Computed values

formula; space group; system; method; remark; result; measured
BiIn; #129; -1% axial strain in the [110] direction; HSE06; doubtful: the k-mesh, or the interpolation on it, may be too coarse; density of states within about 0.2 eV of the Fermi level 0.115 states/eV per atom; -
ordered AlTa0.5Nb0.5O4; #3; -; MACE-MPA-0+D3(BJ) (machine-learned potential); -; formation energy -3.04 eV per atom; -
bcc SF6; Im-3m; at 6 GPa; PET-OMAD-S+D3(BJ) (machine-learned potential); -; volume 11.4 Å³ per atom; SF6 (C2/m) at ambient pressure: volume 12.64 Å³/atom (diffraction)
CrPt2In; P4/mmm; -; PET-OMat-S (machine-learned potential); -; "shear modulus (Hill average) 63.01 GPa; Young's modulus (Hill average) 164.8 GPa; highest zone-centre vibration of the computed cell 214.1 cm⁻¹; Poisson's ratio (Hill average) 0.308; longitudinal speed of sound in a polycrystal 4.025 km/s; transverse speed of sound in a polycrystal 2.119 km/s"; -